Calculated properties

Within r²SCAN, y-Y<sub>2</sub>Si<sub>2</sub>O<sub>7</sub> (ε<sub>biax</sub> = +0.5% in the (010) plane) is found to have a volume per atom of 12.9 Å^3/atom. Experimentally, unstrained Y2Si2O7 (P21/m) has a volume of 12.79 Å³/atom (diffraction).
Within GGA-PBEsol, intermetallic MgTaCu<sub>4</sub> (space group F-43m, #216) (ε<sub>biax</sub> = +1.5% in the (001) plane) is found to have a volume per atom of 13.7 Å^3/atom.
β-PbO<sub>2</sub> (space group P4<sub>2</sub>/mnm, #136) (ε<sub>biax</sub> = -0.5% in the (110) plane) was studied in r²SCAN, where its volume per atom equals 14.1 Å^3/atom. As measured, unstrained PbO2 (P42/mnm) has a volume of 13.87 Å³/atom (diffraction).
Within DFT-LDA, BaPb2Ag3O6 (space group C2/m) is found to have a volume per atom of 15.0 Å^3/atom.